Computed values

- SnHfO₃ [Pm3̄m]: MACE-MPA-0 (machine-learned potential) longitudinal speed of sound in a polycrystal 5.681 km/s, transverse speed of sound in a polycrystal 2.973 km/s, elastic Debye temperature 408.8 K
- inverse perovskite Sc₃InC: PBE longitudinal speed of sound in a polycrystal 6.723 km/s, transverse speed of sound in a polycrystal 4.227 km/s, elastic Debye temperature 519.9 K
- Ru (ruthenium metal) [Fm3̄m]: GFN1-xTB (tight binding) longitudinal speed of sound in a polycrystal 5.896 km/s, transverse speed of sound in a polycrystal 3.553 km/s, elastic Debye temperature 484.7 K [experiment: Ru (A3, P63/mmc): Debye temperature = 580 K; Ru (P63/mmc): longitudinal speed of sound = 6.534 km/s (298 K), transverse speed of sound = 3.93 km/s (single crystal, 295 K)]
- SrFeO₂ [P4/mmm]: PBEsol longitudinal speed of sound in a polycrystal 6.223 km/s, transverse speed of sound in a polycrystal 3.726 km/s, elastic Debye temperature 523.7 K
- MoCo₂Al [P4/mmm], fixed TiCo₂Al cell: r2SCAN longitudinal speed of sound in a polycrystal 6.918 km/s, transverse speed of sound in a polycrystal 3.692 km/s, elastic Debye temperature 532.3 K
- Cu2O [Pn-3m]: PET-MAD-S 1.6 (machine-learned potential) longitudinal speed of sound in a polycrystal 4.749 km/s, transverse speed of sound in a polycrystal 1.226 km/s, elastic Debye temperature 178.5 K [experiment: longitudinal speed of sound = 4.5 km/s (single crystal), Debye temperature = 181 K (from elastic constants)]
- Mo [Im-3m]: SevenNet-0 (machine-learned potential) longitudinal speed of sound in a polycrystal 5.220 km/s, transverse speed of sound in a polycrystal 1.263 km/s, elastic Debye temperature 170.8 K [experiment: longitudinal speed of sound = 6475 m/s, or 6.475 km/s (293 K), transverse speed of sound = 3510 m/s, Debye temperature = 379 K (calorimetric)]
- AlF3 [Pm-3m]: PET-MAD-S 1.6 (machine-learned potential) longitudinal speed of sound in a polycrystal 8.800 km/s, transverse speed of sound in a polycrystal 5.068 km/s, elastic Debye temperature 739.1 K
- rocksalt indium(III) nitride [Fm3̄m]: PET-MAD-S 1.6 (machine-learned potential) longitudinal speed of sound in a polycrystal 6.220 km/s, transverse speed of sound in a polycrystal 3.531 km/s, elastic Debye temperature 502.4 K [experiment: InN (wurtzite, P63mc): Debye temperature = 660 K (calorimetric, calorimetry)]
- Ga6P4SbAs [Cm]: PBEsol longitudinal speed of sound in a polycrystal 5.404 km/s, transverse speed of sound in a polycrystal 3.150 km/s, elastic Debye temperature 372.7 K
- In2PAs [Ima2]: MACE-MPA-0 (machine-learned potential) longitudinal speed of sound in a polycrystal 4.332 km/s, transverse speed of sound in a polycrystal 2.212 km/s, elastic Debye temperature 242.7 K
- PdNi [P3̄m1]: PBE longitudinal speed of sound in a polycrystal 4.847 km/s, transverse speed of sound in a polycrystal 2.215 km/s, elastic Debye temperature 313.1 K
- Cs₂KGaF₆ [Fm3̄m]: PET-OMAD-S (machine-learned potential) longitudinal speed of sound in a polycrystal 3.695 km/s, transverse speed of sound in a polycrystal 2.019 km/s, elastic Debye temperature 256.2 K
- half-Heusler ScPtSb [F4̄3m]: PET-OMAD-S (machine-learned potential) longitudinal speed of sound in a polycrystal 4.353 km/s, transverse speed of sound in a polycrystal 2.359 km/s, elastic Debye temperature 284.3 K
- Pd (palladium) [Fm3̄m]: CHGNet 0.3.0 (machine-learned potential) longitudinal speed of sound in a polycrystal 4.202 km/s, transverse speed of sound in a polycrystal 1.635 km/s, elastic Debye temperature 221.6 K [experiment: longitudinal speed of sound = 4372 m/s (polycrystal, 293 K), transverse speed of sound = 1.9 km/s (fcc), Debye temperature = 283 K (calorimetric, low-temperature specific heat)]
- RbNb₂O₆ [Fd3̄m]: PET-OMat-S (machine-learned potential) longitudinal speed of sound in a polycrystal 6.375 km/s, transverse speed of sound in a polycrystal 3.733 km/s, elastic Debye temperature 480.2 K
- beta-mercuric sulfide: Stillinger-Weber (force field) longitudinal speed of sound in a polycrystal 3.622 km/s, transverse speed of sound in a polycrystal 1.775 km/s, elastic Debye temperature 202.6 K [experiment: HgS (cinnabar, P3121): longitudinal speed of sound = 2.4 km/s, transverse speed of sound = 1.27 km/s; HgS (phase not stated): Debye temperature = 152 K (calorimetric, extrapolated to 0 K)]
- Sc3BSn [Pm-3m], on the lattice of Sc3BPb: MACE-MPA-0 (machine-learned potential) longitudinal speed of sound in a polycrystal 5.561 km/s, transverse speed of sound in a polycrystal 3.620 km/s, elastic Debye temperature 431.2 K
- RuGe [Pm-3m]: LDA longitudinal speed of sound in a polycrystal 5.797 km/s, transverse speed of sound in a polycrystal 2.814 km/s, elastic Debye temperature 397.6 K
- NaCsGeH6 [F-43m]: PET-MAD-S 1.6 (machine-learned potential) longitudinal speed of sound in a polycrystal 3.095 km/s, transverse speed of sound in a polycrystal 1.238 km/s, elastic Debye temperature 165.2 K
- WS₂ (tungsten disulphide) [Fd3̄m], fixed SnS₂ cell: r2SCAN longitudinal speed of sound in a polycrystal 1.958 km/s, transverse speed of sound in a polycrystal 1.477 km/s, elastic Debye temperature 164.6 K [experiment: unstrained WS2 (2M (monoclinic, 1T' layers), C2/m): Debye temperature = 206.7 K (powder, calorimetric, heat capacity)]
- W3Ni [Pm-3m]: MACE-MPA-0 (machine-learned potential) longitudinal speed of sound in a polycrystal 4.716 km/s, transverse speed of sound in a polycrystal 2.073 km/s, elastic Debye temperature 285.0 K
- In5Al3P4As4 [Cm]: PBEsol longitudinal speed of sound in a polycrystal 4.957 km/s, transverse speed of sound in a polycrystal 2.716 km/s, elastic Debye temperature 309.8 K
- L12 YPt₃: SevenNet-0 (machine-learned potential) longitudinal speed of sound in a polycrystal 3.801 km/s, transverse speed of sound in a polycrystal 1.676 km/s, elastic Debye temperature 216.6 K
- In₃PAs₂ [P3m1]: LDA (remark: doubtful: the k-mesh, or the interpolation on it, may be too coarse) longitudinal speed of sound in a polycrystal 4.221 km/s, transverse speed of sound in a polycrystal 2.166 km/s, elastic Debye temperature 241.5 K
- antifluorite magnesium plumbide, fixed Mg₂Sn cell: PET-OMat-S (machine-learned potential) longitudinal speed of sound in a polycrystal 3.741 km/s, transverse speed of sound in a polycrystal 2.020 km/s, elastic Debye temperature 225.9 K [experiment: unstrained Mg2Pb (Fm-3m): Debye temperature = 275 K (from elastic constants, from measured elastic constants)]
- L12 AuAg₃: PET-OMAD-S (machine-learned potential) longitudinal speed of sound in a polycrystal 3.705 km/s, transverse speed of sound in a polycrystal 1.790 km/s, elastic Debye temperature 234.6 K
- PbSe (lead(II) selenide) [Fm3̄m], fixed PbS cell: MS2 longitudinal speed of sound in a polycrystal 3.750 km/s, transverse speed of sound in a polycrystal 1.976 km/s, elastic Debye temperature 221.9 K [experiment: unstrained PbSe (Fm-3m): longitudinal speed of sound = 3200 m/s (300 K, ultrasonic pulse-echo), transverse speed of sound = 1750 m/s (300 K, ultrasonic pulse-echo); unstrained PbSe (cubic, Fm-3m): Debye temperature = 138 K (single crystal)]
- Al₄PAs₂Sb [Amm2]: PBE longitudinal speed of sound in a polycrystal 5.717 km/s, transverse speed of sound in a polycrystal 3.281 km/s, elastic Debye temperature 374.3 K
- cubic BaZrO3 [Pm-3m], at 5 GPa: PET-MAD-S 1.6 (machine-learned potential) longitudinal speed of sound in a polycrystal 7.050 km/s, transverse speed of sound in a polycrystal 4.097 km/s, elastic Debye temperature 556.3 K [experiment: BaZrO3 (Pm-3m) at ambient pressure: Debye temperature = 544 K (from elastic constants, ultrasonic pulse echo)]
- Mo₃Te [Fm3̄m]: PET-OMat-S (machine-learned potential) longitudinal speed of sound in a polycrystal 4.528 km/s, transverse speed of sound in a polycrystal 1.570 km/s, elastic Debye temperature 207.2 K
- Pt (platinum) [Fm3̄m]: PET-MAD-S 1.6 (machine-learned potential) longitudinal speed of sound in a polycrystal 3.473 km/s, transverse speed of sound in a polycrystal 1.175 km/s, elastic Debye temperature 159.8 K [experiment: longitudinal speed of sound = 3.96 km/s (polycrystal, 293 K), transverse speed of sound = 1.67 km/s (298 K), Debye temperature = 225 K (fcc, 298 K)]